Computed values

Within HSEsol, CsRbRuCl4Br2 (I-4m2, No. 119) is found to have a largest spin moment on one atom of 1.528 μB.

Sr2CuTeO6 (strontium copper tellurate) (I4/m, No. 87) was studied in LDA, where its largest spin moment on one atom equals 0.574 μB. As measured, Sr2CuTeO6 (I4/m) has an ordered moment of 0.69 μB (for Cu, at 1.5 K, by neutron diffraction).

Within r²SCAN+rVV10, C14H16Cu2N8S4 (P-1) (at 2 GPa) is found to have a largest spin moment on one atom of 0.510 μB.

Within MVS, FeTiO3 (iron titanium trioxide) (Pnma, No. 62) (on the lattice of CdTiO3) is found to have a largest spin moment on one atom of 3.775 μB. In experiments on unstrained FeTiO3 (R-3), the ordered moment is 4 μB (for Fe, approximate, neutron diffraction).

CsK2MnS4 (I-42m, No. 121) was studied in mBJ, where its largest spin moment on one atom equals 1.725 μB.

Within rSCAN, BaFePtO6 (P-31c, No. 163) (spins alternating (0001) planes) is found to have a largest spin moment on one atom of 2.319 μB.

U3Sb4 (I-43d, No. 220) (+2.4% biaxial strain in the (111) plane) was studied in PBEsol+SOC, where its largest spin moment on one atom equals 1.671 μB and its largest orbital moment on one atom, in size equals 2.684 μB. In experiments on unstrained U3Sb4 (Th3P4 type, I-43d), the ordered moment is 1.72 μB (for U, U1-4 sites, net moment along [001]).

K2NiCl5 (I4mm, No. 107) (on the lattice of Rb2NiCl5) was studied in mTASK, where its largest spin moment on one atom equals 0.930 μB.

TlCdCrF6 (P312, No. 149) was studied in sX-LDA, where its largest spin moment on one atom equals 3.043 μB.

Within r2SCAN, Ba6Ni5O15 (R32, No. 155) (+1% biaxial strain in the (10-10) plane) is found to have a largest spin moment on one atom of 1.619 μB, an energy relative to the unstrained cell of 1.655 meV/atom and a mean in-plane stress, positive in tension of 2.141 GPa.

Within r2SCAN, Na2MnSnO4 (P2/m, No. 10) (spins alternating (100) planes) is found to have a largest spin moment on one atom of 4.512 μB and an energy relative to the ferromagnetic start of -4.52 meV per Mn atom.

BaCu3O4 (Cmmm, No. 65) (-2.25% uniaxial strain along [100], other dimensions held) was studied in HSE06 (remark: doubtful), where its largest spin moment on one atom equals 0.643 μB.

Within PBEsol+U, CuV2O6 (copper(II) metavanadate) (P-1, No. 2) (+2% uniaxial strain along [001]) is found to have a largest spin moment on one atom of 0.749 μB. In experiments on unstrained CuV2O6 (triclinic, P-1), the ordered moment is 0.7 μB (for Cu, 0 K, powder neutron diffraction with NMR extrapolation).

Within MS-B86bl, CoB4O7 (Cmcm) (spins alternating (001) planes) is found to have a largest spin moment on one atom of 2.707 μB.

Within B3LYP, SrRuFeO6 (P-31c, No. 163) is found to have a largest spin moment on one atom of 2.592 μB.

Within r2SCAN, BaFeSeO6 (C2) (spins up-down-up-down) is found to have a largest spin moment on one atom of 1.765 μB and an energy relative to the parallel start of 7.657 meV per Fe atom.

beta-oxygen (R-3m, No. 166) (+2% biaxial strain in the (0001) plane) was studied in HSE06+D3, where its largest spin moment on one atom equals 0.831 μB, its energy relative to the unstrained cell equals -0.947 meV/atom and its mean in-plane stress, positive in tension equals 0.139 GPa.

Cs2Li2RhO4 (Immm, No. 71) (+2% biaxial strain in the (001) plane) was studied in r2SCAN, where its largest spin moment on one atom equals 0.585 μB, its energy relative to the unstrained cell equals 5.174 meV/atom and its mean in-plane stress, positive in tension equals 2.745 GPa.

H2FeO2 (C2/m, No. 12) was studied in rev-vdW-DF2 (remark: not the ground state), where its largest spin moment on one atom equals 3.541 μB. When H2FeO2 (P-3m1) is measured, the ordered moment is 3.5 μB (for Fe, 10 K, neutron powder diffraction).

Within HSE06, Cr3GaTiSe8 (R3m, No. 160) (spins parallel) is found to have a largest spin moment on one atom of 3.085 μB.

Within PBEsol+SOC, Na2CoS2 (Ibam) is found to have a largest spin moment on one atom of 2.091 μB and a largest orbital moment on one atom, in size of 0.172 μB.

C12H20CoN2O12 (C2/m, No. 12) (at 1.5 GPa) was studied in vdW-DF-C09, where its largest spin moment on one atom equals 2.645 μB.

Ba2NiP2 (I4/mmm, No. 139) (at 3 GPa) was studied in HSE06, where its largest spin moment on one atom equals 1.149 μB.

Ba2FeTaO6 (barium iron tantalate) (Fm-3m, No. 225) (spins 120° spiral) was studied in PBEsol, where its largest spin moment on one atom equals 3.968 μB and its energy relative to the parallel start equals -25.10 meV per Fe atom.